Computed values

sphalerite zinc selenide by r²SCAN, at 300 K with vibrations => volume at 300 K with vibrations by r2SCAN 22.93 Å³ per atom; vs lab value: volume 22.55 Å³/atom (diffraction)
cubic cobalt triphosphide in No. 204 by r²SCAN, at 300 K with vibrations => volume at 300 K with vibrations by r2SCAN 14.33 Å³ per atom; vs lab value: volume 14.33 Å³/atom (diffraction)